Simulation summary

Compound, Space group, System, Method, Remark, Result, measured
ZrO2, P42/nmc, +1.5% uniaxial strain along [110], HSE06@PBE, -, calculated band gap 6.0 eV, "unstrained ZrO2 (tetragonal, P42/nmc): band gap 5.8 eV"
Hf5SiN8, R-3m, -, DFT-PBE, -, electron effective mass 0.33 m₀, -
RuCo2Ni2Si10, R3m, at 3 GPa, DFT-PBEsol, -, (V − V_0)/V_0 -1.579 %, -
TaWIr2, P4/mmm, -, MACE-MPA-0 (machine-learned potential), -, V/N 16 Å³/atom, -
Pb3CGe2, Cm, -, vdW-DF-cx, -, formation enthalpy 0.8 eV per atom, -
ordered W0.5Mo0.5O3, P4mm, +1% biaxial strain in the (001) plane, DFT (LDA), -, V/N 14 Å³/atom, -
ordered Ga1.5Al0.5O3, Cm, -, HSE06@PBE, -, calculated minimum direct band gap 4.199 eV, "Ga1.5Al0.5O3 (alloy, monoclinic beta, C2/m): band gap 5.15 eV (film, XPS energy loss onset)"
Pb2Hg2SeTe3, Cm, -1.2% uniaxial strain along [010], DFT-PBE, -, V/N 36 Å³/atom, -
In2YAlN4, Pm, -, DFT-PBEsol, -, orientationally averaged effective hole mass (harmonic average) 1.525 m₀, -
Gd3AlC, Pm-3m, +1% biaxial strain in the (001) plane, DFT-r2SCAN, -, D(E) averaged from about 0.2 eV below to about 0.2 eV above E_F 0.399 states/eV per atom; spin polarisation of the electronic states near the Fermi level -20.07 %; maximum site-projected spin moment 6.830 μ_B, -
thallium indium disulfide-III, P63/mmc, -, DFT-PBEsol, doubtful: the gap is so narrow that the bands may be crossed or inverted, calculated band gap 0.1 eV, "TlInS2 (layered, C2/c): band gap 2.28 eV (fundamental absorption edge)"
CdZn4S4Te, R3m, -, DFT-PBEsol, -, formation enthalpy -0.7 eV per atom, -
Mn2P2S3Se3, R3, -0.5% biaxial strain in the (0001) plane, r2SCAN+rVV10, -, V/N 22 Å³/atom, -
HfSSe, P2/m, -, PBE+D3(BJ), -, V/N 23 Å³/atom, -
CuGaSSe, Cc, "+2.4% biaxial strain in the (100) plane, other dimensions held", DFT-r2SCAN, -, electron effective mass 0.09 m₀, -
YLuSi2O7, C2, on the lattice of LuInSi2O7, DFT-PBEsol, -, electron effective mass 0.50 m₀, -
ordered Sn0.5Ge0.5Te, Cm, "-1.5% biaxial strain in the (100) plane, other dimensions held", DFT (LDA), doubtful, shortest center-to-vertex distance in the Te coordination polyhedron 2.832 Å, -
SiWO5, I4mm, at 5 GPa, PET-OMat-S (machine-learned potential), -, V/N 15 Å³/atom, -
MgNiH2, P4/mmm, +3% biaxial strain in the (001) plane, DFT-PBEsol, doubtful, strain energy E_s 11.36 meV per atom; direction-averaged in-plane stress σ_ip (positive for tension) 7.460 GPa, -
beta-manganese pyrovanadate, C2/m, +3% biaxial strain in the (100) plane, DFT-r2SCAN, -, total magnetic moment per atom 0.9 Bohr magnetons per atom, -
rhombohedral graphite (C), R-3m, started as R-3m (form 2), rev-vdW-DF2, -, bulk modulus 159 GPa, "C (diamond, Fd-3m): bulk modulus 443 GPa"
In3GaAl2N6, P3m1, +1.5% biaxial strain in the (10-10) plane, DFT-PBEsol, -, strain energy E_s 5.180 meV per atom; direction-averaged in-plane stress σ_ip (positive for tension) 4.345 GPa, -
KLi6BiO6, R-3m, +1% uniaxial strain along [1-100], DFT-PBE, -, length of lattice vector a 8.573 Å; c 7.368 Å; density 4.127 g/cm3; avg. NN distance r_NN 2.060 Å; shortest center-to-vertex distance in the O coordination polyhedron 1.965 Å; distance from O to its farthest first-shell neighbor 2.168 Å, "unstrained KLi6BiO6 (R-3m): a = 8.416, c = 7.294 Å (293 K, diffraction)"
Ba2LaNbO6, C2/m, -, SevenNet-0+D3(BJ) (machine-learned potential), -, lowest ω_opt(Γ) (< 0 if imaginary) 60.74 cm⁻¹, -